Calculated properties

HSEsol gives V2GaC (P63/mmc) a cell volume per atom of 11.3 Å3/atom.

PBEsol gives Si6CSn4Ge (P1) a cell volume per atom of 22.2 Å3/atom.

r2SCAN+rVV10 predicts that ZnCoS2 (P-4m2) has a cell volume per atom of 18.8 Å3/atom.

rMS-RPBEl predicts that Y3Ta2N5O2 (I4/mmm) (at 5 GPa) has a cell volume per atom of 13.1 Å3/atom.

LDA predicts that ordered Ba₀.₂₅Sr₀.₇₅AuSn (C2/m, #12) (remark: doubtful: it relaxed to a cell whose proportions differ from the given one's by over 8%) has a cell volume per atom of 26.2 Å3/atom.

MACE-MPA-0 (machine-learned potential) gives Sr₃NiNb₂O₉ (strontium nickel niobate) (P3̄m1, #164) a cell volume per atom of 13.3 Å3/atom.

PBEsol predicts that Li₇Mg₅Ni₄Ag₂ (Cm, #8) (ε_biax = -0.5% in the (001) plane) has a cell volume per atom of 14.7 Å3/atom.

HSE06 predicts that ordered Sc₃Te₀.₅Se₀.₅ (Amm2, #38) (ε_biax = +2% in the (001) plane) has a cell volume per atom of 23.1 Å3/atom.

r²SCAN predicts that NaLi₅Se₆ (R32, #155) has a cell volume per atom of 20.2 Å3/atom.

r²SCAN gives CdFeRh₄Al₂ (P4/mmm, #123) a cell volume per atom of 14.0 Å3/atom.

PBEsol predicts that La2IrIn8 (P4/mmm) (-1% uniaxial strain along [110]) has a cell volume per atom of 24.4 Å3/atom. In the lab, unstrained La2IrIn8 (P4/mmm) shows a volume of 24.79 Å³/atom (293 K, diffraction).

HSE06+D3 gives C₈H₁₆N₂O₈S₂ (P1̄, #2) (pressurized to 6 GPa) a cell volume per atom of 7.6 Å3/atom. As measured, C8H16N2O8S2 (P-1) at ambient pressure has a volume of 9.32 Å³/atom (295 K, diffraction).